| formula | space group | system | theory | remark | volume per atom [Å^3/atom] | lab value |
|---|---|---|---|---|---|---|
| ScZnGaO₄ | #74 | - | r²SCAN | - | 11.1 | - |
| V4AgAlC2 | P-6m2 | - | PET-OMat-S (machine-learned potential) | - | 12.4 | - |
| antiperovskite Mn3AgN | Pm-3m | - | PBEsol | not the ground state | 11.4 | volume 12.99 Å³/atom (diffraction) |
| BeGa₂Te₃Se | #1 | - | r²SCAN | - | 27.3 | - |
| Ti₃Mo₅ | #99 | - | PET-MAD-S 1.6 (machine-learned potential) | - | 16.1 | - |
| LuNbGe₄ | #38 | - | HSE06 | - | 18.1 | - |
| Ba₄Zn | #87 | - | PBEsol | - | 46.2 | - |
| Cu₃AgGe₂S₄Te₂ | #1 | - | PBE0-1/3+SOC | - | 22.2 | - |
| Pb₃CdTe₄ | #47 | +1% biaxial strain parallel to (001) | r²SCAN | - | 33.6 | - |
| Ta₅Ru | #12 | uniaxial [010] strain of -3% | r²SCAN | - | 17.0 | - |
| Rb₂InBiI₆ | #148 | -1.2% biaxial strain parallel to (11-20) | r²SCAN | - | 48.1 | - |
| Ir4NiSi2 | R-3m | +1.5% biaxial strain in the (0001) plane | PBEsol | - | 13.7 | - |